DFT results

Crystal; Symmetry; Theory; Average volume per atom [A^3/atom]; measured
B4 Ta3 W1; Amm2; r2SCAN meta-GGA; 11.0; -
Al1 F6 Y1; R-3m; r2SCAN meta-GGA; 22.5; -
TmAl3S6; I422; r2SCAN meta-GGA; 22.1; -
Eu1 K2 Pt2; P-3m1; DFT (PBE); 30.8; -
Ir2 Re1; I4/mmm; DFT (PBE); 14.6; -
Pt2In2Sn; P63/mmc; DFT-LDA; 20.4; -
sodium pentafluoroantimonate; P1; r2SCAN meta-GGA; 15.1; -
Cs1 Na1 S1; P4/nmm; r²SCAN+rVV10; 29.4; volume = 30.43 Å³/atom (diffraction)